| compound | symmetry | case | experiment | theory | V/N [Å³ per atom] |
|---|---|---|---|---|---|
| CdHgS2 | R3m | - | - | MACE-MPA-0 (machine-learned potential) | 26.7 |
| fluorite HfO2 | - | at 6 GPa | HfO2 (Fm-3m) at ambient pressure: volume = 11.15 Å³/atom (diffraction) | DFT (LDA) | 10.2 |
| Cu2ZnHfSe4 | I-42m, No. 121 | - | - | DFT-PBEsol | 22.5 |
| Ta3VO10 | Amm2 | - | - | DFT-PBEsol | 16.3 |
| bcc Mo | - | - | volume = 15.59 Å³/atom (diffraction) | MS2 | 15.5 |
| Nb2O5 | P2/m, No. 10 | - | Nb2O5 (C2/c): volume = 11.91 Å³/atom (diffraction) | SevenNet-0+D3(BJ) (machine-learned potential) | 14.3 |
| TaNbN2 | C2/m | +1.5% biaxial strain in the (001) plane | - | MACE-MPA-0 (machine-learned potential) | 11.0 |
| Si7Ge4Sn3 | Cm | - | - | optB88-vdW | 24.6 |